Simulation summary

With r2SCAN+rVV10, we obtain for MnC3S (space group C2/m) a net magnetization of 0.00 μ_B/atom.

With r2SCAN, we obtain for Ni2Be2Cd (space group I4/mmm) (no spin) an atomic volume of 11.0 Å³/atom.

Calculations on CoNa2Cl4 (space group Pnma) with r2SCAN+rVV10 yield an atomic volume of 24.2 Å³/atom.

When Cr2O3 (R-3c) is measured, the shear modulus is 123.2 GPa (eskolaite, single crystal, 298 K, isotropic average) and the Young's modulus is 314 GPa (experimental value quoted through Pina et al.). Calculations on Cr2O3 (space group R-3c) with PBE yield a shear modulus of elasticity of 100 GPa and a Young's modulus E of 257 GPa.